First-principles data

Compound; Symmetry; System; Method; Result; measured
Cd2 Cs1 Hg2 La1; P6_3/mmc; -; r2SCAN meta-GGA; "ħω_p (r²SCAN) 3.45 eV; electrical resistivity due to phonon scattering at 77 K, calculated with Ziman's formula and the r2SCAN functional 14.17 uOhm cm; phonon-limited (1/ρ)(dρ/dT) at T = 300 K from r2SCAN 0.34 % per K; electron transport lifetime τ_tr at 300 K (Drude model, r2SCAN) 6.7 fs; electrical resistivity anisotropy ratio (max/min) 6.63; electron-phonon resistivity at 300 K along the direction of highest conductivity 44.08 uOhm cm"; -
Gd1 H6 Mn1 Os1; F-43m; element: H; a learned potential, harmonic, on a structure that the potential relaxed and DFT didn't; "frequency of the softest zone-centre optic mode with a machine-learning interatomic potential (negative when imaginary) 127 cm-1; ω_max(Γ) (MLIP, no LO-TO splitting) 1908 cm-1; lowest cell-doubling zone-boundary phonon frequency (MLIP, imaginary modes shown as negative) 61 cm-1; largest imaginary phonon frequency from a machine-learning potential (given as negative, 0 if none) 0 cm-1; phonon ω_max (MLIP) 1908 cm-1; MLIP-predicted mean phonon wavenumber 773 cm-1"; -
Be1 F5 Lu1; P4/n; -; r2SCAN meta-GGA; "ρ_calc 4.88 g cm⁻³; crystal binding energy relative to isolated atoms 5.76 eV/atom"; -
Ga1 I1 La2 Zn1; P-6m2; -; DFT (PBEsol); room-temperature resistivity 126.4 uOhm cm; -
Mg2 Mo1 N4 Sr1; I-42m; -; r2SCAN meta-GGA; net magnetic moment μ 0.00 Bohr magnetons per atom; -
Br3 In1 Mg1; R3m; -; r²SCAN+rVV10; volume 29.2 Å3/atom; Br3 In1 Mg1 (Pnma): volume = 28.69 Å³/atom (diffraction)
NiSiSe; Pca21; -; r2SCAN meta-GGA; net magnetic moment μ 0.00 Bohr magnetons per atom; -
KSrTa2O6; P4/mmm; -; r2SCAN meta-GGA; volume 12.9 Å3/atom; -
Ge3 Hf3 Ni2; Cmcm; -; r²SCAN+rVV10; "maximum plasma energy ħω_p 3.45 eV; ratio of the largest to the intermediate principal plasma frequency 1.1"; -
Cl2 Hg1; Pnma; -; r2SCAN meta-GGA; "dominant Raman peak position (shifts > 50 cm⁻¹) 305 cm-1; Raman scattering efficiency of the strongest peak above 50 cm⁻¹ 925.7 10⁻⁹ per cm and steradian; Raman efficiency summed over all non-longitudinal modes above 50 cm⁻¹ 2083.3 10⁻⁹ per cm and steradian; strongest-peak-to-total Raman area ratio A_peak/A_total 44 %; frequency of the highest optical mode at q = 0 neglecting LO–TO splitting 372 cm-1"; -
HfZrO4; P21212; -; r2SCAN meta-GGA; "high-frequency dielectric constant ε_∞ 4.54; lowest optical phonon frequency at Γ 112 cm-1; highest optical phonon frequency for q → 0 including the nonanalytic term 778 cm-1; average polar-mode frequency ⟨ω⟩ 236 cm-1"; -
Mg1 O6 Sn2 Sr1; R3; -; r2SCAN meta-GGA; "highest hole effective mass in any crystal direction 9.27 m_0; separation ΔE between the top valence band and the next lower band at the hole band edge 0.29 eV; minimum energy separation to the next conduction band for states near the CBM 3.54 eV; minimum splitting between the top two valence bands near the VBM 0.06 eV"; -
B1 Nb1; Fm-3m; -; r2SCAN meta-GGA; "ρ_calc 7.03 g cm⁻³; decomposition energy (negative if stable) 171 meV per atom; crystal binding energy relative to isolated atoms 6.97 eV/atom; density of states at the Fermi level 0.19 per eV per atom"; B1 Nb1 (Cmcm): density = 7.5 g/cm³ (theoretical (X-ray) density)
LuTe; P63/mmc; -; r²SCAN+rVV10; formation energy -1.31 eV/atom; -
hexagonal La2O2S; -; -; G₀W₀@r²SCAN; "min. E_g^dir (G0W0, r2SCAN start) 5.40 eV; ΔE_g (direct minus fundamental, G0W0 from r²SCAN) 0.72 eV"; -
Br3 Ca1 Li1; Imm2; -; r2SCAN meta-GGA; static dielectric constant ε_0 13.1; -
Ag2 K1 P1; Fddd; -; r2SCAN meta-GGA; high-frequency dielectric constant ε_∞ 8.53; -
Li2PdH3; Immm; -; r2SCAN meta-GGA; volume 9.1 Å3/atom; -
Bi4 O7; Pna2_1; -; r²SCAN+rVV10; formation energy -1.25 eV/atom; -
TlBiF4; P21/m; -; rev-vdW-DF2; formation energy -2.28 eV/atom; -
Al1 Li3 O9 W2; P3c1; -; r2SCAN meta-GGA; net magnetic moment μ 0.00 Bohr magnetons per atom; -
Pd1 Sn1; Pnma; -; r2SCAN meta-GGA; volume 19.5 Å3/atom; volume = 18.74 Å³/atom (diffraction)
Al4 O7 Sr1; C2/c; -; r2SCAN meta-GGA; r2SCAN electronic dielectric constant 2.66; -
Mn2 Mo1 P12; C2/c; -; r2SCAN meta-GGA; "high-frequency dielectric constant ε_∞ 19.61; lowest optical phonon frequency at Γ 158 cm-1; highest optical phonon frequency for q → 0 including the nonanalytic term 530 cm-1"; -
RbTl2BrCl2; P4/mmm; -; HSE06 hybrid DFT; computed E_g^dir 3.64 eV; -
C1 Ca2 N1 O5 Re1; P1; -; r²SCAN+rVV10; net magnetic moment μ 0.00 Bohr magnetons per atom; -
Ru1 Si3 Th1; I4mm; -; r2SCAN meta-GGA; "ρ_calc 7.83 g cm⁻³; decomposition energy (negative if stable) -28 meV per atom; crystal binding energy relative to isolated atoms 5.99 eV/atom; density of states at the Fermi level 0.33 per eV per atom"; -
Ba1 I1 O1; R-3m; -; HSE06 hybrid DFT; computed band gap E_g 3.68 eV; -
Be10 P2 Se7; P4_2/nmc; -; HSE06 hybrid DFT; computed band gap E_g 1.72 eV; -
BaPb2F6; I4/mmm; -; HSE06 hybrid DFT; formation energy -2.94 eV/atom; -
2H-MoSeS; P6_3mc; -; r²SCAN+rVV10; volume 19.3 Å3/atom; -
Bi1 Hg1 Sb1 Sr1; I4/mmm; -; r²SCAN+rVV10; formation energy -0.56 eV/atom; -